Calculated properties

Compound & Space group & Case & Theory & Remark & Result & expt. \\
\hline
KNaAc2N4H4 & Cm & - & DD-r2SCANH with spin-orbit coupling & - & DD-r²SCANH E$_g$(min. direct) − E$_g$(fundamental) 0.25 eV & - \\
orthorhombic gadolinium scandate & - & - & BEEF-vdW & - & mean atomic volume 12.9 Å3/atom & volume 12.47 Å³/atom (diffraction) \\
CsHf2Ti4GaSi9Te2 & P-4m2 & - & r2SCAN meta-GGA & - & net magnetic moment μ 0.00 μB/atom & - \\
orthorhombic CaSnTeO$_6$ & Pna2$_1$ & - & r2SCAN+rVV10 & - & net magnetic moment μ 0.00 μB/atom & - \\
rhombohedral ScHfN$_2$ & R$\bar{3}$m & neutral $\mathrm{V_{N}}$, N-rich & r2SCAN meta-GGA & - & E$_{form}$ 4.43 eV & - \\
Ti2ON2 & P1 & - & HSE06 hybrid DFT & - & calculated band gap 2.10 eV & - \\
antifluorite potassium oxide & - & - & r2SCAN meta-GGA & - & volumetric mass density 2.43 g/cm3; cohesive energy 2.68 eV atom⁻¹ & density 2.35 g/cm³ (cubic, 298 K), cohesive energy 2.7338 eV per atom (0 K) \\
orthorhombic Re$_{23}$OsAl$_{24}$Si$_{24}$ & Amm2 & - & r2SCAN meta-GGA & - & modulus of rigidity 172 GPa; elastic modulus 413 GPa & - \\
tetragonal BaYGe & P4/nmm & - & r2SCAN meta-GGA & - & mean atomic volume 33.2 Å3/atom & - \\
tetragonal Ca$_3$Pt$_2$(110) slab & P4/mbm & - & r2SCAN meta-GGA & - & surface energy σ 0.90 J/m2 & - \\
anti-Ruddlesden–Popper Ca$_4$Bi$_2$O & - & - & HSE06 with spin-orbit coupling & - & HSE06 direct–fundamental gap difference including SOC 0.34 eV; HSE06 band gap reduction due to spin-orbit coupling 0.57 eV & - \\
hexagonal Al$_2$Te$_3$ (aluminum telluride) & P6$_1$ & (10$\bar{1}$0) surface & r2SCAN+rVV10 & - & surface energy σ 0.44 J/m2 & - \\
monoclinic LiHgBO$_3$ & C2/c & - & r2SCAN meta-GGA & - & modulus of rigidity 25 GPa; elastic modulus 66 GPa & - \\
cubic MgNbIrZn & F$\bar{4}$3m & - & r2SCAN meta-GGA & - & E$_f$ -0.40 eV atom⁻¹ & - \\
monoclinic MgAu$_2$SnO$_4$ & C2/c & - & HSE06 hybrid DFT & - & calculated band gap 1.39 eV & - \\
cubic NaCu$_3$O$_4$ & Pm$\bar{3}$n & - & r2SCAN meta-GGA & the magnetic order is undecided & net magnetic moment μ 0.00 μB/atom & - \\
tetragonal CaPdF$_4$ & I4/mcm & - & r2SCAN meta-GGA & - & volumetric mass density 4.59 g/cm3; energy relative to competing phases 8 meV/atom; cohesive energy 4.44 eV atom⁻¹ & density 4.59 g/cm³ (KBrF4 type, pycnometry) \\
orthorhombic SrCaHf$_2$O$_6$ & Pmc2$_1$ & - & r2SCAN meta-GGA & - & E$_f$ -3.64 eV atom⁻¹ & - \\
cubic SrHf$_7$N$_8$ & Fm$\bar{3}$m & - & r2SCAN meta-GGA & - & bulk modulus B 252 GPa & - \\
orthorhombic Bi$_6$CuZr$_6$S$_{19}$Cl$_5$ & Pmn2$_1$ & - & r2SCAN+rVV10 & - & volumetric mass density 4.85 g/cm3; energy relative to competing phases 42 meV/atom; cohesive energy 4.46 eV atom⁻¹ & - \\
CdZnAs4 & P21/c & - & HSE06 hybrid DFT & - & mean atomic volume 25.5 Å3/atom & - \\
monoclinic TaNb$_2$O$_4$(PO$_4$)$_2$F & P2$_1$/c & - & HSE06 hybrid DFT & - & calculated band gap 4.28 eV & - \\
orthorhombic Mg$_{16}$Zn$_{16}$Te$_{31}$S & Cmm2 & - & HSEsol & - & calculated band gap 2.40 eV & - \\
Na3LiNiSn4O12 & P2/m & (001) surface, on: anion & r2SCAN meta-GGA & - & adsorption energy of atomic hydrogen on a surface anion -1.21 eV & - \\
orthorhombic (SF$_6$)(F$_2$) & Cmcm & - & r2SCAN+rVV10 & - & volumetric mass density 2.64 g/cm3; cohesive energy 2.66 eV atom⁻¹ & - \\
Ru7RhPt2 & R3m & - & r2SCAN meta-GGA & - & bulk modulus B 314 GPa & - \\
triclinic (NH$_4$)$_3$NaSn$_4$F$_{12}$ & P1 & - & r2SCAN meta-GGA & - & bulk modulus B 15 GPa & - \\
monoclinic Ti$_2$Ir$_3$Al(001) slab & C2/m & - & r2SCAN meta-GGA & - & work function 4.75 eV & - \\
tetragonal SrIr$_4$Ga$_3$Bi & P4/nmm & - & r2SCAN meta-GGA & - & E$_f$ -0.42 eV atom⁻¹ & - \\
tetragonal In$_5$Bi$_3$O & I4/mcm & - & r2SCAN+rVV10 & - & E$_f$ -0.25 eV atom⁻¹ & - \\
tetragonal NbO(AsO$_4$) & P4/n & (001) surface & r2SCAN+rVV10 & - & semi-local DFT ionization potential (IP) 9.56 eV; semilocal EA 5.95 eV & - \\
orthorhombic CdBeTe$_2$ & Pmc2$_1$ & - & HSE06 hybrid DFT & - & calculated band gap 2.31 eV & - \\